Calculated properties

Sn2Ge2SeTe3 (Pm); rev-vdW-DF2; V/N: 29.0 Å³ per atom
CoAl4 (I4/mmm); GGA-PBEsol; crystallographic density D<sub>x</sub>: 3.872 g/cm³; average distance from each atom to its closest neighbor: 2.569 Å; a: 2.754 Å; unit-cell parameter c: 18.86 Å; ⟨d⟩ from the Co site to its 12 NNs: 2.548 Å
rhombohedral SnZnO<sub>3</sub> (R3c, #161), -1.2% biaxial strain in the (0001) plane; PBE0@PBE; calculated minimum direct band gap: 3.577 eV [expt.: unstrained SnZnO3 (R3c): band gap = 3.4 eV]
hexagonal In<sub>2</sub>SeS (P-6m2, #187), +3% biaxial strain in the (0001) plane; PBE+D3(BJ); strain energy E<sub>s</sub>: 11.03 meV/atom; average of the two in-plane principal stresses (tension taken as positive): 2.156 GPa
double perovskite Ba2NiMoO6 (Fm-3m), at 4.5 GPa; GGA-PBE; V/N: 12.9 Å³ per atom [expt.: Ba2NiMoO6 (Fm-3m) at ambient pressure: volume = 13.03 Å³/atom (diffraction)]
B3 ZnO, -1.5% biaxial strain in the (110) plane; GGA-PBEsol (remark: doubtful); direction-averaged optical dielectric constant: 6.281; directionally averaged long-wavelength refractive index: 2.506 [expt.: unstrained ZnO (wurtzite, P63mc): electronic permittivity = 3.7 (298 K), refractive index = 2.029 (300 K, one of two principal indices)]
T2-phase NbNaO<sub>3</sub>, +0.5% biaxial strain in the (100) plane; GGA-PBEsol; unit-cell parameter c: 3.973 Å; crystallographic density D<sub>x</sub>: 4.560 g/cm³; average distance from each atom to its closest neighbor: 2.086 Å; shortest center-to-vertex distance in the Nb coordination polyhedron: 1.977 Å; first-shell Nb bond distance (max.): 1.986 Å; out-of-plane strain normal to (100): -0.325 % [expt.: unstrained NbNaO3 (orthorhombic, Pbcm): density = 4.55 g/cm³; unstrained NbNaO3 (phase II, tetragonal, P4/mbm): a = 5.564, c = 3.943 Å (873 K)]
TaS<sub>2</sub>, 2D slab; GGA-PBE; lowest ω<sub>opt</sub>(Γ) (< 0 if imaginary): 218.3 cm^-1
orthorhombic Zn<sub>5</sub>MgO<sub>6</sub> (C222, #21); GGA-PBEsol; hole effective mass m<sub>h</sub>* harmonically averaged over directions: 0.523 m_e
hexagonal close-packed Ru, +3.38% shear strain between [0001] and [1-100]; GGA-PBEsol; average distance from each atom to its closest neighbor: 2.592 Å; shortest center-to-vertex distance in the Ru coordination polyhedron: 2.592 Å; first-shell Ru bond distance (max.): 2.691 Å
Si5C3 (Pm); vdW-DF2; average DOS within approximately ±0.2 eV of the Fermi level: 0.242 states/eV per atom
hexagonal Zn<sub>5</sub>Ag<sub>5</sub>Sr<sub>2</sub> (P6mm, #183), +0.5% biaxial strain in the (0001) plane; GGA-PBE; a: 5.767 Å; unit-cell parameter c: 8.702 Å; crystallographic density D<sub>x</sub>: 6.900 g/cm³; average distance from each atom to its closest neighbor: 2.788 Å; shortest center-to-vertex distance in the Sr coordination polyhedron: 3.330 Å; first-shell Sr bond distance (max.): 3.670 Å